[DFT-PBEsol] ZnCd3O4 [Pmn21], Sb substitutional on Zn (SbZn), on 1 of 4 sublattice sites: calculated maximum bandgap in the neighbourhood of the Fermi energy = 0.786 eV, calculated gap between the highest occupied and lowest unoccupied levels = 0.000 eV; vs measured: undoped ZnCd3O4 (alloy, Fm-3m): optical gap = 2.8 eV
[SG4] InBiS3 [Pnma] (remark: doubtful: it includes the strain energy of another functional's geometry): formation energy from the elements = -0.45 eV atom⁻¹
[optB88-vdW] Ti2IrGe2 [C2/m], Sb substituting for Ge (4-fold site), 1 in 12: mean density of states in a window of roughly ±0.4 eV centred on E_F = 0.658 states/eV per atom
[DFT (r2SCAN)] Pd2Fr4SbAs [Amm2]: a-axis lattice constant = 7.215 Å, lattice parameter b = 11.79 Å, lattice constant c = 7.841 Å, volumetric mass density = 6.481 g cm⁻³, avg. NN distance r_NN = 3.047 Å, mean bond length at the As site for 2-fold coordination = 2.377 Å
[OFR2] Al2Ru4ScLu5 [I4/mmm]: mean density of states in a window of roughly ±0.4 eV centred on E_F = 0.543 states/eV per atom
[PET-OMat-S (machine-learned potential)] Ta4SnC2As [P-6m2], Hf substituting for Ta (site 1 of 2), 1 in 16: ΔE_sub = -0.89 eV
[EAM (force field)] Al12Ni [Im-3]: mean atomic volume = 17.6 A^3/atom
[DFT (r2SCAN)] NbTa6 [R-3], neutral Nb-on-Ta antisite (NbTa), 35 atoms per supercell: mean radial displacement of the defect's first coordination shell (positive outward) = -0.011 Å, largest displacement of a host atom = 0.019 Å
[DFT-PBEsol] Dy2Ba3O5Cl2 [Fmmm], Sr substitutional on Dy (SrDy), on 1 of 4 sublattice sites: ΔE_sub = 2.54 eV
[DFT-PBEsol] CdK2GeSe4(001) slab [I-42m], 6.8 Å slab: ionization potential (IP) = 5.69 eV
[hybrid DFT (HSE06)] TlCaI3 [P21/m], two-dimensional (2D) nanosheet, number of layers: 2: effective mass of electrons = 1.10 m_e
[DFT-PBEsol] MnFe2Si [Fm-3m], Be substituting for Fe, 6.25% Be: a-axis lattice constant = 5.515 Å, average distance from the impurity site to the 8 nearest atoms = 2.362 Å, change in cell volume per atom = -0.354 %
[SG4] Sn4Ir4Ca3(001) slab [I-43m], 8.0 Å slab: calculated energy band gap = 0.00 eV
[DFT-PBEsol] RuWNbTa [F-43m]: lowest zone-center optical phonon frequency (negative if imaginary) = 170.0 cm⁻¹
[SevenNet-0+D3(BJ) (machine-learned potential)] InAlZnSiN4 [I-4]: mean atomic volume = 11.6 A^3/atom
[DFT (r2SCAN)] NiSc2Mg(110) slab [P4/mmm], 6.8 Å slab: specific surface energy = 1.23 J m-2